Calculated properties

1. SrVO2H [P4/mmm, no. 123], substitutional Mn on the vanadium site (Mn_V), substitution level 1/8: r²SCAN lattice constant a 3.938 Å, lattice constant c 3.667 Å, mean distance from the doped site to its 6 nearest neighbours 1.937 Å, change in volume per atom 0.019 %
2. AgInSe2 [R-3m]: GGA-PBEsol lattice constant a 3.942 Å, lattice constant c 19.33 Å; vs experiment: a = 3.947, c = 19.884 Å (α-NaFeO2 type, 300 K, metastable high-pressure phase at 1 bar)
3. HfRuCoAl [F-43m, no. 216], substitutional Ga on the Al site (GaAl), substitution level 1/8: r²SCAN lattice constant a 6.112 Å, mean distance from the doped site to its 8 nearest neighbours 2.658 Å, change in volume per atom -0.021 %
4. Ba2CuZn3Sn4 [C222, no. 21], substitutional Ge on the Sn site (GeSn) (site 1 of 3), substitution level 1/12: r²SCAN lattice constant a 6.659 Å, lattice constant b 6.667 Å, lattice constant c 11.15 Å, mean distance from the doped site to its 4 nearest neighbours 2.701 Å, change in volume per atom -1.163 %
5. Y3GeTe2 [P-3m1, no. 164]: r²SCAN lattice constant a 4.281 Å, lattice constant c 10.70 Å, density 5.811 g/cm³, mean distance to the nearest neighbour 2.984 Å, shortest distance between two atoms 2.890 Å
6. Sc3GaAl2N6 [Cm, no. 8]: r²SCAN lattice constant a 11.39 Å, lattice constant b 3.357 Å, lattice constant c 7.697 Å, β of the conventional cell 96.48 °
7. CdHg2Te3 [F222, no. 22], substitutional Li on the Hg site (LiHg), substitution level 1/10: GGA-PBEsol lattice constant a 3.156 Å, lattice constant b 8.161 Å, lattice constant c 24.63 Å, mean distance from the doped site to its 6 nearest neighbours 3.031 Å, change in volume per atom -0.769 %
8. Ag2IrF6 [P-31m, no. 162], substitutional Pb on the Ag site (PbAg), Pb doping level: 16.7%: r²SCAN lattice constant a 5.557 Å, lattice constant c 4.973 Å, mean distance from the doped site to its 6 nearest neighbours 2.455 Å, change in volume per atom 0.530 %
9. Ga5AlN5P [Cm, no. 8], substitutional C on the N site (CN) (site 4 of 5), C doping level: 6.67%: r²SCAN lattice constant a 12.26 Å, lattice constant b 3.221 Å, lattice constant c 7.873 Å, mean distance from the doped site to its 4 nearest neighbours 1.970 Å, change in volume per atom 0.263 %
10. CaLaAuCu [F-43m]: GGA-PBEsol lattice constant a 7.197 Å
11. NaBrF2 [P63/mmc, no. 194], substitutional I on the Br site (IBr), substitution level 1/8: r²SCAN lattice constant a 3.769 Å, lattice constant c 11.83 Å, mean distance from the doped site to its 2 nearest neighbours 2.125 Å, change in volume per atom 1.901 %
12. Mg2C3 [Pnnm, no. 58]: HSE lattice constant a 5.266 Å, lattice constant b 6.399 Å, lattice constant c 3.720 Å, density 2.243 g/cm³, mean distance to the nearest neighbour 1.668 Å, mean distance from Mg to its 5 nearest neighbours 2.284 Å; vs experiment: a = 5.279 Å (powder X-ray diffraction, on the paper's own axes), density 2.21 g/cm³ (X-ray density)